Computed values

We ran HSE03+SOC on Sr3Ca3CoCu2Al3 [Cm] (P = 2 GPa) and found that its calculated VBM–CBM gap is 0.00 eV. We ran SOGGA on Sc2InAl3N6 [Pm] and found that its atomic volume is 9.9 Å^3/atom. When AlSc2In3N6 [P3m1] is calculated with r2SCAN, the calculated VBM–CBM gap is 2.12 eV. We ran PET-OMat-S (machine-learned potential) on Ag2SiSe2Te [Cmc21] and found that its lowest zone-center optical phonon frequency (negative if imaginary) is 24.56 cm-1, its mean phonon thermal conductivity κ_ph at a temperature of 300 K is 0.420 W/m·K and its average κ_L at 300 K (isotopically pure) is 0.424 W/m·K. When CsTiO6I [P312] (under biaxial strain of -3% in the (0001) plane) is calculated with r2SCAN, the total energy per atom referenced to zero strain is 21.77 meV atom⁻¹ and the average in-plane stress (σ_xx + σ_yy)/2 (tensile > 0) is -6.816 GPa. We ran HSE12 on Sc2GeO5 [Cmc21] and found that its lowest zone-center optical phonon frequency (negative if imaginary) is 71.01 cm-1. We ran PBEsol on RbMgAgTe2 [I-4m2] (-1% axial strain in the [001] direction) and found that its calculated VBM–CBM gap is 1.50 eV. When MoPt4 [I4/m] (under biaxial strain of -1% in the (001) plane) is calculated with PBEsol, the atomic volume is 14.8 Å^3/atom. When AgAl3As2Se2 [P-4m2] is calculated with LDA, the lowest zone-center optical phonon frequency (negative if imaginary) is 33.53 cm-1. Experiment gives SO3 (Pna21) a volume of 14.49 Å³/atom (diffraction). We ran MACE-MPA-0 (machine-learned potential) on SO3 [Pnma] (remark: doubtful: it relaxed to a cell whose proportions differ from the given one's by over 8%) and found that its atomic volume is 12.2 Å^3/atom. When Y4NS3 [I4/mmm] is calculated with HSE06, the electronic DOS in a window of about ±0.2 eV centered on the Fermi energy is 0.308 states/eV per atom. When TaZr3C2N2 [Cmmm] is calculated with r2SCAN, the calculated VBM–CBM gap is 0.00 eV.